Within DFT (PBEsol), LiTiSe₂ (space group P3̄m1, #164) (external pressure of 4 GPa) is found to have a density of states within about 0.2 eV of the Fermi level of 0.526 states/eV per atom, a mean Fermi velocity of 3.744 10⁵ m/s, a shear modulus (Hill average) of 51.72 GPa, a Young's modulus (Hill average) of 127.0 GPa, an elastic constant C11 of 150.3 GPa and an elastic constant C12 of 46.81 GPa. YZnPb (space group P6₃/mmc, #194) was studied in DFT-LDA, where its density of states within about 0.4 eV of the Fermi level equals 0.201 states/eV per atom. Pd₇Si (space group Fm3̄m, #225) was studied in DFT (PBEsol), where its volume equals 14.3 Å³/atom. Mo3Ru3AgAl (space group Pmm2) (+4.5% shear strain between [010] and [001]) was studied in DFT (PBEsol), where its density of states within about 0.2 eV of the Fermi level equals 0.947 states/eV per atom, its energy relative to the unstrained cell equals 4.398 meV/atom and its shear stress equals 2.120 GPa. TiFe2Ga (space group P4/mmm) was studied in BEEF-vdW, where its magnetic moment equals 0.20 μB/atom. Within SCAN+rVV10, Pt₃CuSn₆ (space group R3̄m, #166) (remark: doubtful: it includes the strain energy of another functional's geometry) is found to have a formation energy of -0.47 eV/atom. tin ditelluride (space group Pa3̄, #205) (+3% (111) biaxial strain) was studied in AM05, where its volume equals 35.5 Å³/atom. MgIrAgIn (space group P4̄3m, #215) was studied in r2SCAN meta-GGA, where its volume equals 17.1 Å³/atom. Within SevenNet-l3i5 (machine-learned potential), Ba4Zn2PNAs2 (space group Pm) (-1% biaxial strain in the (001) plane) is found to have an energy relative to the unstrained cell of 0.909 meV/atom and a mean in-plane stress, positive in tension of -0.479 GPa. NbFeGa₅ (space group P4/mmm, #123) was studied in r2SCAN meta-GGA, where its volume equals 15.2 Å³/atom. Within r2SCAN meta-GGA, Pt₂Al (space group Pnma, #62) is found to have a calculated band gap of 0.00 eV. Sc2Te3 (space group Fddd) was studied in r2SCANh, where its calculated band gap equals 0.78 eV. Within DFT (PBEsol), VAu₆Li (space group P4/mmm, #123) is found to have a volume of 16.5 Å³/atom. Ag9Cu (space group C2/m) was studied in GFN1-xTB (tight binding), where its volume equals 18.5 Å³/atom. Within MEAM (force field), FeCo₈ (space group I4/mmm, #139) (-1.6% uniaxial strain parallel to [100]) is found to have a volume of 11.1 Å³/atom. Within DFT (PBEsol), K4Cu2AsSb (space group Amm2) (-3% uniaxial strain along [100], other dimensions held) (remark: doubtful) is found to have a hole mass (harmonic mean over directions) of 1.742 m_e. Within r2SCAN+D4, C₂₀H₁₆Br₂ (space group P1̄, #2) (external pressure of 1.5 GPa) is found to have an electron effective mass of 1.35 m_e. Ca₂PdIr₃Ge₂P₂ (space group C2, #5) was studied in HSE06 hybrid DFT (remark: doubtful: it includes the strain energy of another functional's geometry), where its formation energy equals -0.85 eV/atom. cadmium oxide (space group Fm3̄m, #225) (+2% (001) biaxial strain) was studied in DFT-LDA, where its volume equals 13.0 Å³/atom. Experimentally, unstrained CdO (Fm-3m) has a volume of 12.95 Å³/atom (diffraction). Within HSE06 hybrid DFT, K₂CaTiSe₄ (space group P2/m, #10) is found to have a volume of 26.9 Å³/atom. Ag₂HgSnSe₄ (space group Pmn2₁, #31) (+3% uniaxial strain parallel to [010]) was studied in r2SCAN meta-GGA, where its energy relative to the unstrained cell equals 2.775 meV/atom and its uniaxial stress, positive in tension equals 1.093 GPa. Within DFT (PBEsol), AuAlSe2 (space group I-42d) (remark: without LO-TO splitting) is found to have a highest zone-center phonon of 344 cm-1. Ag₂Co₅Cu (space group Cmmm, #65) was studied in r2SCAN meta-GGA, where its magnetic moment equals 1.18 μB/atom. Fe₉Co₂Pd (space group P4/mmm, #123) was studied in SevenNet-0 (machine-learned potential), where its formation energy equals -0.09 eV/atom.